| compound | symmetry | system | theory | remark | result | expt. |
|---|---|---|---|---|---|---|
| antifluorite K2Se | Fm-3m | - | PET-OMat-S+D3(BJ) (machine-learned potential) | - | volume 36.8 Å³ per atom | volume = 37.69 Å³/atom (diffraction) |
| gold copper antimonide (AuCuSb2) | P-3m1, No. 164 | - | PET-OMAD-S (machine-learned potential) | - | elastic constant C44 24.54 GPa; Poisson's ratio (Hill average) 0.380; longitudinal speed of sound in a polycrystal 3.504 km/s; transverse speed of sound in a polycrystal 1.543 km/s; elastic Debye temperature 188.3 K | - |
| WReO6 | P4/mmm | Nb substituting for W, 1 in 4 | GGA-PBEsol | - | density of states within about 0.4 eV of the Fermi level 0.147 states/eV per atom | - |
| monoclinic NaOH(010) | - | 6.7 Å film | r²SCAN | doubtful: it includes the strain energy of another functional's geometry | surface energy 0.51 J/m² | - |
| tantalum lead selenide (TaPbSe2) | P-6m2, No. 187 | - | MS2 | doubtful | density of states within about 0.4 eV of the Fermi level 0.322 states/eV per atom | - |
| WMoS2Se2 | P3m1 | - | PBE+D3(BJ) | - | computed gap between filled and empty levels 0.176 eV | - |
| ordered Sn0.5Si0.5C | P3m1, No. 156 | Bi_Sn (site 3 of 3), 11.1% Bi | GGA-PBE | - | net spin moment of the cell 1 μB; largest spin moment on one atom 0.159 μB | - |
| gold copper antimonide (AuCuSb) | Pmm2, No. 25 | Sb_i^{0}, 24-atom cell | GGA-PBEsol | - | largest shift of a host atom 0.679 Å | - |
| ordered Ge0.75Si0.25O2 | Immm, No. 71 | V_O^{0} (site 3 of 3), 36-atom cell, from the pure elements | LDA | doubtful: it includes the strain energy of another functional's geometry | formation energy 5.14 eV | - |
| Ga2AlInO6 | R3 | - | RPBE | - | electron effective mass 0.24 electron masses | - |
| Li-Mg-Pb compound Li2MgPb | Fm-3m, No. 225 | V_Li^{0}, 32-atom cell, from the pure elements | r²SCAN | doubtful | formation energy 0.63 eV | - |
| Fe-Co-Ni compound Fe2CoNi | I-4m2, No. 119 | - | MEAM (force field) | - | volume 11.5 Å³ per atom | - |
| ordered In0.75Ga0.25P(010) | Cm, No. 8 | 6.1 Å film | r²SCAN | - | electron affinity 4.24 eV | - |
| NbWS2Te2 | - | freestanding sheet | r²SCAN | doubtful | work function 4.92 eV | - |
| Ag-Cu-In compound AgCuIn4 | Cmme, No. 67 | (110)-oriented surface, 9.4 Å film | GGA-PBEsol | - | work function 4.13 eV | - |
| GaHg | P213 | (001) surface, 11.4 Å film | GGA-PBEsol | - | density of states within about 0.2 eV of the Fermi level 0.318 states/eV per atom | - |
| V2CSi | R-3m, No. 166 | - | PET-OMAD-S (machine-learned potential) | - | volume 11.2 Å³ per atom | - |
| FeB-type TiSi | Pnma | (010) surface, 5.4 Å film | GGA-PBE | - | work function 4.16 eV | - |
| ruthenium sulfide (RuS2) | Pnnm, No. 58 | - | r²SCAN | - | lattice constant a 4.564 Å; lattice constant b 5.648 Å; lattice constant c 3.579 Å | - |
| KMo3S3 | P63/m | (0001) surface, 6.6 Å film | GGA-PBE | - | work function 4.01 eV | - |
| MoGeSi | Fdd2, No. 43 | - | r²SCAN+rVV10 | - | density of states within about 0.2 eV of the Fermi level 0.236 states/eV per atom | - |
| CdGeO3(11-20) | R-3c, No. 167 | 7.9 Å film | GGA-PBEsol | - | electron affinity 5.58 eV | - |
| ordered In0.5Ga0.5Se | Cm, No. 8 | freestanding sheet, 2 layers | HSE03 | - | computed smallest direct gap 1.845 eV | - |
| Al2NP(11-20) | P3m1, No. 156 | 8.7 Å film | r²SCAN+D4 | - | ionization energy 5.27 eV | - |